Calculated properties

We ran PBE+U on RhMnLiO4 in Imma and found that its cell parameter a is 5.880 Å, its b-axis length is 6.112 Å and its c is 8.351 Å.

We ran DFT-r2SCAN on SnHfSr2O6 in I4/m (at 6 GPa) and found that its cell parameter a is 5.645 Å, its c is 8.163 Å, its volumetric mass density is 7.257 g cm⁻³, its mean nearest-neighbour distance is 2.146 Å and its mean distance between the hafnium site and the 6 closest atoms is 2.042 Å.

We ran PBE+U on FeNiTi2O6 in R3 and found that its cell parameter a is 5.123 Å and its c is 14.03 Å.

We ran rVV10 on PtOTe in P3m1 and found that its cell parameter a is 3.712 Å, its c is 4.368 Å, its volumetric mass density is 10.79 g cm⁻³ and its mean nearest-neighbour distance is 2.458 Å.

When ReMo3S7Te in Cm (+1.5% (100) biaxial strain) is calculated with PBE+D3(BJ), the cell parameter a is 25.27 Å, the b-axis length is 3.202 Å, the c is 5.577 Å, the volumetric mass density is 6.230 g cm⁻³, the mean nearest-neighbour distance is 2.426 Å and the shortest Mo–X distance (X in the first shell) is 2.405 Å.

When Sr2CuO2Br2 in I4/mmm is calculated with PBE+D3(BJ), the cell parameter a is 3.992 Å, the c is 17.09 Å, the volumetric mass density is 5.250 g cm⁻³ and the mean nearest-neighbour distance is 2.479 Å. Experimentally, it has a = 3.991, c = 17.136 Å (diffraction).

When GaAlAsSb in R3m (-2% uniaxial strain along [0001]) is calculated with DFT-PBEsol, the cell parameter a is 4.189 Å, the c is 20.07 Å, the volumetric mass density is 4.791 g cm⁻³, the mean nearest-neighbour distance is 2.495 Å, the shortest Sb–X distance (X in the first shell) is 2.588 Å and the maximum first-shell Sb–neighbour separation r_max is 2.639 Å.

When WMoN2 in P3m1 (-4.5% biaxial strain in the (0001) plane) is calculated with DFT-PBEsol, the cell parameter a is 2.775 Å, the c is 6.520 Å, the volumetric mass density is 11.76 g cm⁻³, the mean nearest-neighbour distance is 1.999 Å, the shortest N–X distance (X in the first shell) is 1.996 Å and the maximum first-shell N–neighbour separation r_max is 2.046 Å.